DFT results

According to LDA, Hf-site Ta (Ta_Hf) in ordered Hf0.5Zr0.5O2 (#115) (+1.2% equibiaxial strain parallel to (001), Ta doping level 25%) (remark: doubtful: the moment doesn't fit the electron count, so bands are partly filled on this k-mesh) has a cell spin magnetic moment of 0.508 Bohr magnetons and a maximum local spin moment of 0.383 Bohr magnetons.

According to r²SCAN, Cu-site Re (Re_Cu) in CuBS2 (#122) (substituted fraction x = 1/8) has an a-axis lattice constant of 5.010 Å, a c of 9.014 Å, an average nearest-neighbor distance at the 4-coordinate dopant site of 2.260 Å and a change in cell volume per atom of 0.589 %.

According to LDA, the (100) surface of CdZn2SSe2 (I-4m2) (10.0 Å film) has an electron affinity (EA) of 4.17 eV.

At the GGA-PBEsol level, Ti-site Hf (Hf_Ti) (site 4 of 4) in Ti8CN4 (#115) (substituted fraction x = 1/16) shows a ΔE_sub of 0.24 eV.

At the HSE level, Mg5STe2Se2 (Cm) shows a density ρ of 3.344 g/cm3, an average nearest-neighbor distance ⟨d_NN⟩ of 2.576 Å, an a-axis lattice constant of 22.42 Å, a lattice parameter b of 4.304 Å, a c of 6.058 Å and a β (conventional cell) of 105.7 °.

At the r²SCAN level, a neutral N vacancy (site 2 of 3) in Zr5TiN6 (P-3m1) (36-atom cell) shows an average nearest-neighbor outward relaxation at the defect site of 0.097 Å and a greatest distance moved by any host atom of 0.152 Å.

According to HSE, a neutral missing Cs atom (v_Cs) in Na2CsAs (#59) (periodic cell with 32 atoms) has a calculated largest E_g near the Fermi energy of 0.773 eV and a calculated energy gap between occupied and unoccupied states of 0.000 eV.

According to r²SCAN, chromium nitride (#87) has a volume of 11.0 Å³ per atom. When CrN (Fm-3m) is measured, the volume is 8.92 Å³/atom (diffraction).

According to r²SCAN, Si-site As (As_Si) (6-fold site) in Ni12Hf2Si7 (#147) (substituted fraction x = 1/14) has an a-axis lattice constant of 9.158 Å, a c of 3.526 Å, an average nearest-neighbor distance at the 6-coordinate dopant site of 2.304 Å and a change in cell volume per atom of 0.620 %.

At the PET-MAD-S 1.6 (machine-learned potential) level, CoSrO6At (11-20) (#149) (5.2-Å-thick slab) shows a γ_surf of 0.80 J/m².

At the r²SCAN level, a neutral Ni-on-Al antisite defect (Ni_Al) in Al2CuNiIr2Ti2 (#115) (pure-element reservoirs, 32-atom supercell) shows a formation energy E_f of 1.77 eV.

According to SevenNet-0 (machine-learned potential), Al2Cu4Ni (#8) has a volume of 12.3 Å³ per atom.

According to HSE, neutral Ar at an interstitial site (Ar_i) in MnCaF6 (#149) (periodic cell with 24 atoms) has a calculated largest E_g near the Fermi energy of 5.129 eV, a calculated energy gap between occupied and unoccupied states of 5.129 eV, a cell spin magnetic moment of 9 Bohr magnetons and a maximum local spin moment of 2.867 Bohr magnetons.

At the r²SCAN+rVV10 level, MnIr2Co (P4/mmm) shows a DOS within ~0.4 eV of E_F of 0.979 states/eV per atom, a spin polarisation of the electronic states near the Fermi level of 13.29 % and a maximum local spin moment of 3.312 Bohr magnetons.

According to r²SCAN, ZnHgMg2S4 (#156) has a CBM effective mass of 0.22 m0.

According to rMS-RPBEl, Zr-site vanadium in zirconium monotelluride (#187) (substituted fraction x = 1/18) (remark: doubtful: it includes the strain energy of another functional's geometry) has a ΔE_sub of 2.11 eV.

According to r²SCAN, N-site O (O_N) (site 7 of 8) in In3Sc4YN8 (#8) (substituted fraction x = 1/16) has an a-axis lattice constant of 10.27 Å, a lattice parameter b of 4.641 Å, a c of 9.193 Å, an average nearest-neighbor distance at the 6-coordinate dopant site of 2.349 Å and a change in cell volume per atom of -0.088 %.

At the r²SCAN level, Al6PAs3Sb2 (#156) shows an a-axis lattice constant of 4.094 Å and a c of 20.28 Å.

At the OFR2 level, ordered PdTe0.5Se1.5 (#7) shows a DOS within ~0.4 eV of E_F of 0.584 states/eV per atom.

At the r²SCAN level, Ge-site C (C_Ge) (site 2 of 3) in Sn3Si4Ge7 (#146) (substituted fraction x = 1/14) shows a ΔE_sub of 2.07 eV.

According to HSE, alpha-Cu3V2O8 (P-1) has a calculated largest E_g near the Fermi energy of 2.914 eV, a calculated energy gap between occupied and unoccupied states of 2.914 eV and a maximum local spin moment of 0.761 Bohr magnetons. In experiments on it, the band gap is 2.18 eV (powder, diffuse reflectance).

At the r²SCAN level, a neutral Pd-on-Te antisite defect (Pd_Te) in Pd5CrTe (#123) (periodic cell with 28 atoms) (remark: not the ground state) shows an average nearest-neighbor outward relaxation at the defect site of 0.012 Å and a greatest distance moved by any host atom of 0.025 Å.

According to HSE, Al-site Si (Si_Al) in AlPd2Nb (#123) (substituted fraction x = 1/8) has a ΔE_sub of 0.93 eV.

According to MACE-MPA-0 (machine-learned potential), a neutral missing Al atom (v_Al) (site 3 of 3) in Al3Co4Sc (#123) (pure-element reservoirs, 32-atom supercell) has a formation energy E_f of 3.46 eV.

According to PET-OMAD-S (machine-learned potential), Al4InPSb4 (100) (#82) (4.8-Å-thick slab) has a γ_surf of 0.87 J/m².

According to r²SCAN+D3(BJ), HfSSe (#156) has an a-axis lattice constant of 3.682 Å and a c of 30.17 Å.

At the r²SCAN level, Sn4PtIr3La2 (#115) shows an a-axis lattice constant of 4.511 Å and a c of 10.87 Å.

According to GGA-PBEsol, a (010) slab of ordered InP0.4Sb0.6 (thickness ≈ 9 Å, indices referred to the ordered cell, Ga substituted for the outermost In) has an E_vac − E_F of 4.61 eV.

According to r²SCAN+D3(BJ), Sn4TiS8Se2 (#12) has a CBM effective mass of 1.14 m0.

According to MS-B86bl, SnAlMg4 (101) (#123) (11.6-Å-thick slab) has an E_vac − E_F of 3.53 eV.

According to LDA, TiAlSiN (10-10) (#186) (12.3-Å-thick slab) (remark: doubtful: a label or description may not fit the structure that was computed) has a calculated band gap E_g of 0.00 eV.

At the HISS level, ordered Ta0.5Nb0.5P2 (#1) shows a volume of 15.6 Å³ per atom.